monoclinic Sn<sub>2</sub>SSe<sub>3</sub> (No. 6); PET-OMAD-S+D3(BJ) (machine-learned potential); volume 22.8 Å³/atom
rhombohedral BiCa<sub>6</sub>Na<sub>2</sub>SbO<sub>12</sub> (No. 148); SevenNet-l3i5 (machine-learned potential); volume 13.9 Å³/atom
cubic SrSeO<sub>4</sub> (No. 216); GGA-PBEsol; volume 17.3 Å³/atom; vs observed: SrSeO4 (P21/c): volume 14.52 Å³/atom (diffraction)
tetragonal barium ruthenium tantalum oxide Ba<sub>2</sub>RuTaO<sub>6</sub> (No. 123); MACE-MPA-0 (machine-learned potential); volume 14.0 Å³/atom
rhombohedral scandium bismuth gallium oxide ScBi<sub>2</sub>GaO<sub>6</sub> (No. 146); PET-OMat-S (machine-learned potential); volume 13.3 Å³/atom
In (I4/mmm), at 1 GPa; GGA-PBE; volume 26.8 Å³/atom; vs observed: In (I4/mmm) at ambient pressure: volume 25.49 Å³/atom (diffraction)
D023 TlPd<sub>3</sub>, (110) in-plane biaxial strain of +0.5%; PET-OMAD-S (machine-learned potential); volume 16.1 Å³/atom
Mg2ZnO3 (P-3m1), -1.2% uniaxial strain along [0001]; r2SCAN meta-GGA; volume 9.4 Å³/atom